DFT results

DyScS3 in Pnma
functional: r2SCAN
V/N: 21.2 A^3/atom

rhombohedral Zr2AsTe2 in R-3m, rhombohedral
functional: r2SCAN
mass density: 6.28 g cm⁻³
energy relative to competing phases: -15 meV per atom
cohesive energy (E_coh): 4.94 eV atom⁻¹
electronic density of states at the Fermi level N(EF): 0.34 per eV per atom

LaErAl4 in P6/mmm
functional: r2SCAN
remark: 4f moments left out
net magnetic moment μ: 0.00 Bohr magnetons per atom

RuAl containing 1.5% tantalum in place of aluminum
functional: PBE
γ_APB (glide plane): 723 mJ/m²
APB energy on the cross-slip plane: 989 mJ/m²
solute-induced change in lattice parameter: 0.195 %
site-exchange energy: 3.45 eV

CeZrSb in P4/nmm
functional: r2SCAN+rVV10
V/N: 27.4 A^3/atom

CdI2-type SnSe2
functional: r2SCAN+rVV10
energy barrier for interlayer sliding: 2.19 meV/Å²
sliding barrier ΔE_slide (larger value if there are two inequivalent gaps): 2.19 meV/Å²

hexagonal BaCuSb in P6_3/mmc, hexagonal, (0001) surface plane
functional: PBE
surface energy γ: 0.70 J m⁻²

monoclinic Cs2Pd6Tl3Pb7 in Pm, monoclinic
functional: r2SCAN+rVV10
mass density: 10.31 g cm⁻³
energy relative to competing phases: 49 meV per atom
cohesive energy (E_coh): 3.40 eV atom⁻¹
electronic density of states at the Fermi level N(EF): 0.55 per eV per atom

NaCuNb2O6 in C2/m
functional: r2SCAN
mass density: 4.45 g cm⁻³
energy relative to competing phases: 37 meV per atom
cohesive energy (E_coh): 5.92 eV atom⁻¹

orthorhombic BiCdO2I in Amm2, orthorhombic
functional: an optimally tuned hybrid with spin-orbit coupling
computed E_gap: 2.99 eV
experiment: BiCdO2I (alloy, I4/mmm): band gap 2.52 eV (nanostructure, optical absorption edge)

H–Si–NH–Si(O)(O)–Br dimer model subjected to −1% strain
functional: Quantum ESPRESSO (PBE, equivalent core)
shift of the nitrogen 1s core level: -0.11 eV

Cd-based ZIF bearing F at ring positions 2, 4 and 5
functional: our DFT code (PBE-D3)
refractive index: 1.259
εs: 1.96
mass density: 1.16 g cm⁻³

TmPtP in P-6m2, (11-22) surface
functional: r2SCAN
surface energy γ: 1.30 J m⁻²

monoclinic NaTaTe2 in P2_1/m, monoclinic
functional: r2SCAN+rVV10
cohesive energy (E_coh): 4.26 eV atom⁻¹
electronic density of states at the Fermi level N(EF): 0.221 per eV per atom

Mg-doped cubic AlN (10^15 cm⁻³) grown at 1100 °C with an anion share of 1
functional: our DFT code (r2SCAN)
remark: an upper limit
log10 of the compensating charge density in e/cm³: 12

Ni3Zn/Co/Ni(111), 150 °C
functional: our DFT code (PBE)
lowest second-layer exchange energy: 0.22 eV
CO adsorption energy E_ads: -1.69 eV
atop CO C-O stretch: 2029 cm⁻¹
θ(CO): 0.50 ML